{"formula": "hexagonal wurtzite Al0.67Sc0.33N with a cation-site Be fraction of 2.08% and an anion-site O fraction of 2.08%", "case": "stress-free, one quasi-random Al31Sc16BeN47O cell", "xc": "r2SCAN+rVV10", "remark": "not checked against measurements", "a-axis lattice parameter [Å]": 3.260, "c [Å]": 4.984}
{"formula": "In-substituted AlN in the rocksalt structure (In cation-site fraction 33.3%)", "case": "stress-free, one quasi-random Al32In16N48 cell", "xc": "r2SCAN+rVV10", "remark": "not checked against measurements", "a-axis lattice parameter [Å]": 4.282}
{"formula": "Hf2Rh", "sg": "Fd-3m", "xc": "r2SCAN meta-GGA", "a-axis length [Å]": 12.305, "experimental value": "a = 12.317 Å (experimental value quoted from Ivanovic et al.)"}
{"formula": "anti-rutile dititanium nitride", "xc": "RPBE", "a-axis length [Å]": 4.9864, "lattice constant c [Å]": 3.0537, "experimental value": "a = 4.94, c = 3.03 Å (ε, tetragonal)"}